Calculated properties

formula & symmetry & method & result & observed \\
\hline
nickel molybdenum oxide (Ni₂Mo₃O₈) & P6₃mc, hexagonal & MS2 & lattice constant a 5.722 Å; lattice constant c 9.904 Å & a = 5.757, c = 9.88 Å (300 K, powder diffraction) \\
rutile-type manganese(II) fluoride & - & r²SCAN+U & lattice constant a 4.887 Å; lattice constant c 3.319 Å & a = 4.873, c = 3.31 Å (rutile) \\
Tm₂CdS₄ thiospinel & - & GGA-PBEsol & lattice constant a 11.017 Å & a = 11.1 Å (spinel) \\
B2 TmCd & - & r²SCAN+rVV10 & lattice constant a 3.647 Å & a = 3.645 Å (diffraction) \\
AgAsSe2 & R-3m & optB88-vdW & lattice constant a 3.933 Å; lattice constant c 19.623 Å & a = 3.915, c = 20.376 Å (diffraction) \\
chalcopyrite AgGaS2 & I-42d & GGA-PBE & lattice constant a 5.774 Å; lattice constant c 10.621 Å & a = 5.755, c = 10.28 Å (chalcopyrite, 298 K) \\
2H-MoSe2 & P63/mmc & r²SCAN+D4 & lattice constant a 3.334 Å; lattice constant c 13.119 Å & a = 3.3 Å \\
K2NiF4-type Ba₂ZrS₄ & - & r²SCAN+D4 & lattice constant a 4.968 Å; lattice constant c 15.779 Å & a = 4.854, c = 15.911 Å (single crystal, 100 K, single-crystal X-ray diffraction) \\
hcp holmium & P6₃/mmc, hexagonal & HSE06 & lattice constant a 3.599 Å; lattice constant c 5.773 Å & a = 3.58 Å (hexagonal) \\
intermetallic IrSn₂ & Fm3̄m, cubic & GGA-PBE & lattice constant a 6.434 Å & a = 6.338 Å (diffraction) \\
Ti2SnC MAX phase & P63/mmc & r²SCAN+D3 & lattice constant a 3.145 Å; lattice constant c 13.660 Å & a = 3.163, c = 13.675 Å \\
zircon-type yttrium arsenate & I4₁/amd, tetragonal & HSE06 & lattice constant a 7.062 Å; lattice constant c 6.277 Å & a = 7.039, c = 6.272 Å (chernovite, single crystal) \\